First-principles data

Compound & Space group & System & Functional & Remark & Calculated bandgap [eV] & experiment \\
\hline
Be₄Se₃Te & P4̄3m & - & PBE+D3(BJ) & - & 2.00 & - \\
β-NaFeO2-type magnesium silicon nitride & - & - & HSE & - & 5.38 & band gap = 5.6 eV (X-ray emission and absorption) \\
HfTiZr2O8 & P1 & - & r²SCAN & - & 3.53 & - \\
rhombohedral tungsten disulphide & - & atomically thin sheet, 3-layer slab & HSE & - & 1.72 & WS2 (R3m): optical gap = 1.95 eV (film, 1 layer, 295 K, micro-photoluminescence peak) \\
CdHgTe2 & P3m1 & (11-20) surface, 4.6 Å film & GGA-PBEsol & - & 1.93 & - \\
Al₂AsP & Cm & - & B3LYP & - & 2.70 & - \\
BiLi₂O₆Sb & Amm2 & - & DFT-LDA & - & 0.52 & - \\
monoclinic NaOH & P21/m & (010) surface, 8.4 Å film & HSE06@PBE & - & 4.31 & - \\
S₂Se₂SnZr & P2/m & atomically thin sheet, 1-layer & r2SCAN+rVV10+SOC & - & 0.15 & - \\
PtSnZr & F4̄3m & - & GGA-PBE & - & 0.97 & - \\
CsP₂S₆Tl & Imm2 & (100) surface plane, thickness t = 7.1 Å & GGA-PBEsol & - & 1.77 & - \\
InKTe₂ & I4/mcm & (101) surface plane, thickness t = 11.3 Å & HSE06@PBE & - & 1.97 & - \\
WMoTe4 & C2/m & - & HSE06@PBE & - & 1.16 & - \\
NbSSe & P1̄ & - & HSE & - & 0.00 & - \\
Al₃Ga₃Ni₂Pt₂ & Pm & - & DFT-LDA & - & 0.00 & - \\
alpha-disodium disulfide & - & - & HSE06@PBE & - & 1.89 & - \\
TeCrO6 & Pm & sheet, 2 layers & HSE & doubtful & 1.72 & - \\
rutile germanium oxide & P4₂/mnm & (110) surface plane, thickness t = 6.3 Å & r²SCAN & - & 2.27 & bulk GeO2 (rutile, P42/mnm): band gap = 4.68 eV \\
thortveitite-type In2Ge2O7 & C2/m & (110) surface, 15.7 Å film & GGA-PBEsol & - & 1.60 & bulk In2Ge2O7 (C2/m): band gap = 4.43 eV \\
Al₃As₄Ga₄InSb₄ & Pm & - & GGA-PBEsol & doubtful: the gap is so narrow that the bands may be crossed or inverted & 0.03 & - \\
ZrSnSe4 & P2/m & - & r²SCAN & - & 0.00 & - \\
HfTa2C3 & I4/mmm & (110) surface, 4.5 Å film & GGA-PBEsol & - & 0.00 & - \\
C (carbon) & R3̄m & - & HSE03 & - & 0.00 & C (phase not stated): band gap = 5.5 eV (293 K, insulating carbon) \\
CsH₂AsO₄ (CDA) & P2₁/m & - & PBEsol+D3(BJ) & - & 3.79 & - \\
Al₂O₃ (aluminium oxide) & P3₁21 & - & HSE06@PBE & - & 5.36 & Al2O3 (hR10, R-3c): band gap = 8.7 eV (ceramic, >99% purity) \\
zinc-blende gallium bismide & F4̄3m & (110) surface plane, thickness t = 9.0 Å & GGA-PBEsol & doubtful: the gap is so narrow that the bands may be crossed or inverted & 0.05 & - \\
Ag & R-3m & - & WC & - & 0.00 & Ag (phase not stated): band gap = 0 eV (a metal, no gap) \\
HfO₈Zr₃ & P1 & - & RPBE & - & 3.58 & - \\
GeTeZr & P4/nmm & (100) surface plane, thickness t = 7.7 Å & GGA-PBE & - & 0.00 & bulk GeTeZr (tetragonal ZrSiS-type (PbFCl-type), P4/nmm): band gap = 0 eV (metallic, no gap) \\
GaAl2SbAs2 & I-4m2 & (100) surface, 4.2 Å film & HSE06@PBE & - & 1.88 & - \\
AlN₂Sc & P4/mmm & - & HSE & - & 1.81 & - \\
ottemannite Sn2S3 & Pnma & - & HSE06@PBE & - & 1.03 & band gap = 1.1 eV (single crystal, 300 K, indirect, XPS and IPES) \\